Computed values

[Tersoff (force field)] GeSi2 in C2/m, +1.2% uniaxial strain along [100] (remark: without LO-TO splitting): highest-frequency Γ mode without LO–TO splitting = 523 cm-1
[MACE-MPA-0+D3(BJ) (machine-learned potential)] Ga3As2Sb in Imm2, -2% biaxial strain in the (100) plane (remark: without LO-TO splitting): highest-frequency Γ mode without LO–TO splitting = 268 cm-1
[DFT (r2SCAN)] tetragonal SrBr2 (strontium dibromide) in P42/mnm (remark: without LO-TO splitting): highest-frequency Γ mode without LO–TO splitting = 146 cm-1
[rigid-ion Morse (force field)] cubic perovskite strontium titanium oxide, (111) plane strained biaxially by -1% (remark: without LO-TO splitting): highest-frequency Γ mode without LO–TO splitting = 718 cm-1 [lab value: unstrained SrTiO3 (cubic perovskite, Pm-3m): highest zone-centre phonon 546 cm⁻¹ (earlier experimental reports)]